Simulation summary

At the GGA-PBEsol level, KAg2SbSe4 [I-42m] (+1% biaxial strain in the (100) plane, other dimensions held) (remark: without LO-TO splitting) shows a highest optical phonon frequency at Γ of 236 cm^-1. According to HSE06+D3(BJ), 2H-TaS2 (+3% (0001) biaxial strain, out-of-plane dimension fixed) (remark: without LO-TO splitting) has a highest optical phonon frequency at Γ of 413 cm^-1. As measured, unstrained TaS2 (2H, P63/mmc) has a highest zone-centre phonon of 400 cm⁻¹ (Raman spectroscopy). According to HSE, triclinic Mg2Zn3CdS2Se4 [P1] (-3% isotropic strain within the (100) plane) (remark: without LO-TO splitting) has a highest optical phonon frequency at Γ of 369 cm^-1. According to LDA, alpha-Sn [Fd-3m] (+0.5% biaxial strain in the (110) plane) (remark: without LO-TO splitting) has a highest optical phonon frequency at Γ of 192 cm^-1. In the lab, Sn (alpha-Sn, diamond structure, Fd-3m) shows a highest zone-centre phonon of 197 cm⁻¹ (film, Raman spectroscopy). According to r²SCAN, trigonal BaY2Se3 [P-3m1] (remark: without LO-TO splitting) has a highest optical phonon frequency at Γ of 197 cm^-1. According to LDA, CuGaSe2 [Pm] (at 0.5 GPa) (remark: without LO-TO splitting) has a highest optical phonon frequency at Γ of 267 cm^-1. In experiments on CuGaSe2 (I-42d) at ambient pressure, the highest zone-centre phonon is 257 cm⁻¹ (polarised infrared reflectivity). At the GGA-PBEsol level, tetragonal BaZrPt [P4/nmm] (remark: without LO-TO splitting) shows a highest optical phonon frequency at Γ of 209 cm^-1. At the r²SCAN level, orthorhombic Ag2CdZrSe2Te2 [Fmm2] (remark: without LO-TO splitting) shows a highest optical phonon frequency at Γ of 255 cm^-1. At the r²SCAN level, Mg2SnSiN4 [I-42m] (remark: without LO-TO splitting) shows a highest optical phonon frequency at Γ of 780 cm^-1. At the GGA-PBEsol level, CaZn4S5 [I-4m2] (remark: without LO-TO splitting) shows a highest optical phonon frequency at Γ of 366 cm^-1. At the r²SCAN level, tetragonal Ta2W [I4/mmm] (remark: without LO-TO splitting) shows a highest optical phonon frequency at Γ of 174 cm^-1. At the HSE level, tetragonal Ti2Co [I4/mmm] (2 GPa) (remark: without LO-TO splitting) shows a highest optical phonon frequency at Γ of 344 cm^-1.